TiSi2O6 in C2 by DFT-PBE (remark: doubtful: it includes the strain energy of another functional's geometry) -> E_f -2.78 eV atom⁻¹
CrTiMoN3 in P3m1 by DFT-PBEsol (remark: doubtful) -> E_f -0.89 eV atom⁻¹
SrBaRu₂O₆ in Fm-3m, at 2 gigapascals by DFT-PBE -> a 7.974 Å, density ρ 6.853 g/cc, mean distance to the closest neighbouring atom 2.159 Å, shortest O–X distance (X in the first shell) 1.993 Å, maximum first-shell O–neighbour separation r_max 1.993 Å, relative volume variation -1.193 %
cubic PbTiO₃ in Pm-3m by HSEsol -> calculated band gap Eg 2.66 eV
K₂PdC₂ in P-3m1, -2.25% biaxial strain parallel to (10-10), zero out-of-plane strain by DFT-r2SCAN -> strain energy 13.66 meV atom⁻¹, mean in-plane stress σ∥ (positive = tensile) -4.204 GPa
AgCu₃O₂ in R-3m by DFT-r2SCAN -> E_f -0.41 eV atom⁻¹
TaP in I4₁md, sheared by +1.12% between the [100] and [001] axes by PET-OMAD-S (machine-learned potential) -> lowest Γ-point phonon frequency excluding acoustic modes (imaginary reported as negative) 134.2 1/cm
hexagonal LaPO₄ by PBE0 -> calculated lowest direct bandgap 7.924 eV [experiment: LaPO4 (P21/c): band gap 8.7 eV]
AuCdSb₃ in I4mm by DFT-r2SCAN (remark: doubtful) -> average DOS within approximately ±0.2 eV of the Fermi level 0.433 states/eV per atom
anhydrite (CaSO₄) by DFT-PBEsol -> a 6.994 Å, length of lattice vector b 6.183 Å, lattice constant c 7.003 Å, density ρ 2.986 g/cc, mean distance to the closest neighbouring atom 1.627 Å [experiment: a = 6.993, b = 6.242, c = 7.001 Å (diffraction, on the paper's own axes), density 2.96 g/cm³ (CaSO4 II (anhydrite))]
wurtzite CdTe in P63mc by DFT-r2SCAN -> bulk modulus B0 40 GPa [experiment: CdTe (F-43m): bulk modulus 42.4 GPa]
SnZnO2 in P4mm by DFT (LDA) (remark: doubtful) -> conduction-band effective mass 0.34 m₀
BaZrAl₄Ge₄ in P2/m, -1.5% biaxial strain parallel to (001), zero out-of-plane strain by DFT-PBEsol -> average DOS within approximately ±0.2 eV of the Fermi level 0.408 states/eV per atom
InGaS₃ in R-3 by DFT-PBE -> E_f -0.51 eV atom⁻¹
PdRhCo₄Pt₂ in P2/m by DFT-PBEsol -> atomic volume 12.8 Å³/atom
K₂TaVO₆ in P4/mmm by PET-MAD-S 1.6 (machine-learned potential) -> bulk modulus B0 187 GPa